Calculated properties

Cs3K2LiSb2 [R-3m, no. 166] by r²SCAN -> theoretical band gap 1.50 eV
In4S2Te3Se [P1, no. 1], +2% biaxial (010) strain at constant perpendicular cell length by DD-RSH-CAM -> theoretical band gap 2.22 eV
delafossite CuGaO2 [R-3m, no. 166] by HSE06 -> theoretical band gap 2.43 eV; vs experimental value: band gap 2.55 eV (powder, optical absorption)
SbF3 [Ama2, no. 40] by B3PW91 -> theoretical band gap 6.02 eV; vs experimental value: optical gap 4.3 eV (UV-vis-NIR absorption edge)